Calculated properties

Formula; Space group; System; Theory; Remark; top zone-centre optical mode [cm-1]; expt.
BaLaZn₂Ge₂; P3̄m1; -; HSE06; without LO-TO splitting; 223; -
Bi₂SiO₅; Cmc2₁; ε_biax = -0.5% in the (100) plane; r2SCAN; without LO-TO splitting; 1039; -
SiGe; Amm2; -; PET-MAD-S 1.6 (machine-learned potential); without LO-TO splitting; 474; Si0.5Ge0.5 (diamond-type random alloy, Fd-3m): highest zone-centre phonon 490 cm⁻¹ (film, 300 K, Raman scattering)
beta-Cu₂HgI₄; -; +3% [001] uniaxial strain, lateral dimensions fixed; GFN1-xTB (tight binding); without LO-TO splitting; 178; -
CsMgN₃O₆; R3; -; PBEsol; without LO-TO splitting; 1392; -
ZnPt2In; Pmm2; -; SevenNet-0 (machine-learned potential); without LO-TO splitting; 182; -
Sn₂CSi₅; P4̄2m; -; HSE06; without LO-TO splitting; 569; -
ZrTiPbN2; Cmcm; on the lattice of ZrTiPbO2; SevenNet-l3i5 (machine-learned potential); "doubtful: it relaxed to a cell whose proportions differ from the given one's by over 8%; without LO-TO splitting"; 625; -
Na₂MgHgF₆; R3; -0.5% axial strain in the [11̄00] direction; PBEsol; without LO-TO splitting; 448; -
Zr3TaN4; Pmm2; -; PBEsol; without LO-TO splitting; 662; -
NaSrCdBi; F-43m; -; SevenNet-0 (machine-learned potential); without LO-TO splitting; 109; -
AlInSi₂O₇; C2; -; r2SCAN; without LO-TO splitting; 1093; -
BaCaC₄N₄S₄; C2; -; PET-OMAD-S (machine-learned potential); without LO-TO splitting; 2055; -
IrCu₃; Pmm2; -; PET-MAD-S 1.6 (machine-learned potential); without LO-TO splitting; 256; -
PdPtH₆; R3̄; -; r2SCAN; without LO-TO splitting; 2064; -
In2Al3As5; R3m; -; r2SCAN; without LO-TO splitting; 380; -
rocksalt InN; Fm3̄m; ε_biax = -1.6% in the (110) plane; PBEsol; without LO-TO splitting; 330; InN (F-43m): highest zone-centre phonon 457 cm⁻¹ (film, Raman scattering)
pyrite-type RuS2; Pa-3; at 3 GPa; PET-OMAD-S (machine-learned potential); without LO-TO splitting; 432; -
ScZrRuFe; F-43m; -0.75% biaxial strain in the (001) plane; PBEsol; without LO-TO splitting; 269; -
Sn₄ZrS₄Se₆; P3m1; -; r²SCAN+D3(BJ); without LO-TO splitting; 331; -
MgCd₇O₈; P3m1; -; PBEsol; without LO-TO splitting; 500; -
HfNi6Sb; P4/mmm; -; PET-OMat-S (machine-learned potential); without LO-TO splitting; 237; -
ThSi2-type YSi₂; -; +1.5% equibiaxial strain in (001), other strain components zero; HISS; without LO-TO splitting; 428; -
CsRbBi2F8; C2; -; r2SCAN; without LO-TO splitting; 429; -